Computed values

formula  space group  case  functional  result  expt.
monoclinic NaO6Zr3  Cm  -  SevenNet-l3i5 (machine-learned potential)  shear modulus (Hill average) 37.20 GPa; Young's modulus (Hill average) 102.7 GPa; Poisson's ratio (Hill average) 0.380; longitudinal speed of sound in a polycrystal 6.300 km/s; transverse speed of sound in a polycrystal 2.768 km/s; elastic Debye temperature 391.4 K  -
trigonal Ba2CaS3  P-3m1  -  r²SCAN  shear modulus (Hill average) 28.75 GPa; Young's modulus (Hill average) 72.10 GPa; elastic constant C11 81.74 GPa; elastic constant C12 28.26 GPa; elastic constant C13 34.28 GPa  -
tetragonal Ge4NbRu5  P4/mmm  -  PET-OMat-S (machine-learned potential)  shear modulus (Hill average) 69.10 GPa; Young's modulus (Hill average) 186.7 GPa; elastic constant C11 353.9 GPa; elastic constant C12 122.8 GPa; elastic constant C13 143.4 GPa; elastic constant C33 353.8 GPa  -
monoclinic Ag2Au3CaMg  C2  -  GGA-PBEsol  shear modulus (Hill average) 27.68 GPa; Young's modulus (Hill average) 75.71 GPa; Poisson's ratio (Hill average) 0.367; longitudinal speed of sound in a polycrystal 3.484 km/s; transverse speed of sound in a polycrystal 1.595 km/s; elastic Debye temperature 200.6 K  -
orthorhombic Ni5Pd5Ta2  Pmmm  -  PET-OMat-S (machine-learned potential)  shear modulus (Hill average) 79.23 GPa; Young's modulus (Hill average) 208.4 GPa; Poisson's ratio (Hill average) 0.315; longitudinal speed of sound in a polycrystal 4.963 km/s; transverse speed of sound in a polycrystal 2.577 km/s; elastic Debye temperature 358.2 K  -
trigonal Cd2Se3Zn  P3m1  -  r²SCAN  shear modulus (Hill average) 18.19 GPa; Young's modulus (Hill average) 49.18 GPa; elastic constant C11 82.03 GPa; elastic constant C12 40.70 GPa; elastic constant C13 38.54 GPa  -
NaCaClBr2  Cmcm  -  PET-MAD-S 1.6 (machine-learned potential)  shear modulus (Hill average) 8.29 GPa; Young's modulus (Hill average) 22.07 GPa; Poisson's ratio (Hill average) 0.330; longitudinal speed of sound in a polycrystal 3.266 km/s; transverse speed of sound in a polycrystal 1.644 km/s; elastic Debye temperature 180.8 K  -
trigonal Hg3S5Se3Zn5  P3m1  -  MACE-MPA-0 (machine-learned potential)  shear modulus (Hill average) 19.59 GPa; Young's modulus (Hill average) 52.43 GPa; elastic constant C11 78.61 GPa; elastic constant C12 38.88 GPa; elastic constant C13 36.60 GPa; elastic constant C33 108.4 GPa  -
trigonal As2Sc3Se  P-3m1  using the Sc3As2S cell parameters  PET-MAD-S 1.6 (machine-learned potential)  shear modulus (Hill average) 60.45 GPa; Young's modulus (Hill average) 150.2 GPa; elastic constant C11 175.0 GPa; elastic constant C12 51.90 GPa; elastic constant C13 66.03 GPa; elastic constant C33 155.1 GPa  -
Ti3Mn2Pd  P4/mmm  -  MACE-MPA-0 (machine-learned potential)  shear modulus (Hill average) 61.58 GPa; Young's modulus (Hill average) 163.3 GPa; elastic constant C11 268.4 GPa; elastic constant C12 91.15 GPa; elastic constant C13 112.7 GPa; elastic constant C33 240.5 GPa  -
orthorhombic CoCu  Amm2  -  MEAM (force field)  shear modulus (Hill average) 65.70 GPa; Young's modulus (Hill average) 175.5 GPa; Poisson's ratio (Hill average) 0.336; longitudinal speed of sound in a polycrystal 5.491 km/s; transverse speed of sound in a polycrystal 2.731 km/s; elastic Debye temperature 403.7 K  -
hexagonal diamond Sn  P63/mmc  -  GFN1-xTB (tight binding)  shear modulus (Hill average) 20.65 GPa; Young's modulus (Hill average) 55.35 GPa; elastic constant C11 87.95 GPa; elastic constant C12 46.53 GPa; elastic constant C13 39.13 GPa; elastic constant C33 94.41 GPa  Sn (I41/amd): shear modulus = 20.8 GPa, Young's modulus = 50 GPa
rhombohedral Be2S5Zn3  R3m  -  PET-MAD-S 1.6+D3(BJ) (machine-learned potential)  shear modulus (Hill average) 43.35 GPa; Young's modulus (Hill average) 111.1 GPa; elastic constant C11 146.9 GPa; elastic constant C12 54.28 GPa; elastic constant C13 45.84 GPa; elastic constant C33 177.7 GPa  -
monoclinic Ba6SSe3Te2  C2/m  -  PET-OMat-S+D3(BJ) (machine-learned potential)  shear modulus (Hill average) 20.28 GPa; Young's modulus (Hill average) 51.23 GPa; Poisson's ratio (Hill average) 0.263; longitudinal speed of sound in a polycrystal 3.571 km/s; transverse speed of sound in a polycrystal 2.024 km/s; elastic Debye temperature 199.9 K  -
monoclinic Ag2CoSn4  C2/m  -  PET-OMat-S (machine-learned potential)  shear modulus (Hill average) 30.16 GPa; Young's modulus (Hill average) 79.16 GPa; Poisson's ratio (Hill average) 0.312; longitudinal speed of sound in a polycrystal 3.670 km/s; transverse speed of sound in a polycrystal 1.918 km/s; elastic Debye temperature 229.1 K  -
tetragonal Ga2Ru  P4/mmm  -  MACE-MPA-0 (machine-learned potential)  shear modulus (Hill average) 43.00 GPa; Young's modulus (Hill average) 113.9 GPa; elastic constant C11 183.1 GPa; elastic constant C12 43.42 GPa; elastic constant C13 84.34 GPa; elastic constant C33 188.9 GPa  -
trigonal Ag3Ga2Ti5  P3m1  -  PET-OMat-S (machine-learned potential)  shear modulus (Hill average) 31.63 GPa; Young's modulus (Hill average) 85.78 GPa; elastic constant C11 137.4 GPa; elastic constant C12 95.57 GPa; elastic constant C13 64.78 GPa; elastic constant C33 168.6 GPa  -
orthorhombic IrSiZr  Pnma  -  MACE-MPA-0 (machine-learned potential)  shear modulus (Hill average) 99.39 GPa; Young's modulus (Hill average) 254.2 GPa; Poisson's ratio (Hill average) 0.279; longitudinal speed of sound in a polycrystal 5.544 km/s; transverse speed of sound in a polycrystal 3.070 km/s; elastic Debye temperature 401.2 K  -
rhombohedral magnesium metagermanate (MgGeO3)  R3  R3 ordered phase, 88% dissimilar pairs  rigid-ion Morse (force field)  shear modulus (Hill average) 106.8 GPa; Young's modulus (Hill average) 275.1 GPa; highest zone-centre vibration of the computed cell 881.5 cm⁻¹; energy relative to the R-3 order with 25% unlike pairs 23.91 meV/atom; Poisson's ratio (Hill average) 0.288; longitudinal speed of sound in a polycrystal 8.496 km/s  MgGeO3 (ilmenite structure, R-3): longitudinal speed of sound = 7.97 km/s (polycrystal)
CuMn2NbO6  R3  -  GGA-PBEsol  shear modulus (Hill average) 44.23 GPa; Young's modulus (Hill average) 119.0 GPa; largest spin moment on one atom 3.855 μB; Poisson's ratio (Hill average) 0.345; longitudinal speed of sound in a polycrystal 5.684 km/s; transverse speed of sound in a polycrystal 2.767 km/s  -
rhombohedral As4La5Sb  R-3m  -  SevenNet-l3i5 (machine-learned potential)  shear modulus (Hill average) 29.96 GPa; Young's modulus (Hill average) 77.41 GPa; elastic constant C11 98.09 GPa; elastic constant C12 36.97 GPa; elastic constant C13 49.48 GPa; elastic constant C33 90.38 GPa  -
tetragonal AlLiNi2  P4/mmm  -  SevenNet-l3i5 (machine-learned potential)  shear modulus (Hill average) 57.01 GPa; Young's modulus (Hill average) 152.4 GPa; elastic constant C11 192.4 GPa; elastic constant C12 141.5 GPa; elastic constant C13 128.1 GPa; elastic constant C33 217.2 GPa  -
cubic C3MnN3Rb  Fm-3m  -  SevenNet-0 (machine-learned potential)  shear modulus (Hill average) 7.43 GPa; Young's modulus (Hill average) 21.41 GPa; elastic constant C11 89.87 GPa; elastic constant C12 44.27 GPa; elastic constant C44 2.68 GPa; Poisson's ratio (Hill average) 0.440  -
NiPbF6  R-3  -  GGA-PBEsol  shear modulus (Hill average) 25.12 GPa; Young's modulus (Hill average) 58.82 GPa; elastic constant C11 53.62 GPa; elastic constant C12 -1.21 GPa; elastic constant C13 29.10 GPa; elastic constant C33 80.79 GPa  -
tetragonal AsBa3Br2Cl  P4/mmm  -  DFT-LDA  shear modulus (Hill average) 17.29 GPa; Young's modulus (Hill average) 44.49 GPa; elastic constant C11 88.60 GPa; elastic constant C12 8.84 GPa; elastic constant C13 7.84 GPa  -
tetragonal Nb2Si10TaV2  I4/mmm  -  MACE-MPA-0 (machine-learned potential)  shear modulus (Hill average) 108.7 GPa; Young's modulus (Hill average) 275.8 GPa; elastic constant C11 255.1 GPa; elastic constant C12 166.3 GPa; elastic constant C13 123.5 GPa; elastic constant C33 490.3 GPa  -
orthorhombic Lu2O7TaY  Cmcm  -  SevenNet-0 (machine-learned potential)  shear modulus (Hill average) 88.67 GPa; Young's modulus (Hill average) 225.8 GPa; Poisson's ratio (Hill average) 0.274; longitudinal speed of sound in a polycrystal 5.773 km/s; transverse speed of sound in a polycrystal 3.223 km/s; elastic Debye temperature 455.0 K  -
monoclinic Bi2La2SSc4  Cm  -  MACE-MPA-0 (machine-learned potential)  shear modulus (Hill average) 17.75 GPa; Young's modulus (Hill average) 47.50 GPa; Poisson's ratio (Hill average) 0.338; longitudinal speed of sound in a polycrystal 3.423 km/s; transverse speed of sound in a polycrystal 1.695 km/s; elastic Debye temperature 188.6 K  -
tetragonal Ag8Pb  I4/mmm  -  EAM (force field)  shear modulus (Hill average) 18.23 GPa; Young's modulus (Hill average) 51.05 GPa; elastic constant C11 116.2 GPa; elastic constant C12 59.72 GPa; elastic constant C13 80.07 GPa; elastic constant C33 96.89 GPa  -
BeAg2HfS4  I-42m  -  r²SCAN  shear modulus (Hill average) 14.54 GPa; Young's modulus (Hill average) 40.76 GPa; elastic constant C11 86.39 GPa; elastic constant C12 65.32 GPa; elastic constant C13 58.55 GPa  -
orthorhombic TaTi5  Amm2  -  PET-OMat-S (machine-learned potential)  shear modulus (Hill average) 28.46 GPa; Young's modulus (Hill average) 78.91 GPa; Poisson's ratio (Hill average) 0.386; longitudinal speed of sound in a polycrystal 4.811 km/s; transverse speed of sound in a polycrystal 2.070 km/s; elastic Debye temperature 268.1 K  -
Nb4Ge3  I4/mmm  -  PET-OMat-S (machine-learned potential)  shear modulus (Hill average) 68.93 GPa; Young's modulus (Hill average) 179.9 GPa; elastic constant C11 231.8 GPa; elastic constant C12 105.9 GPa; elastic constant C13 101.0 GPa; elastic constant C33 315.2 GPa  -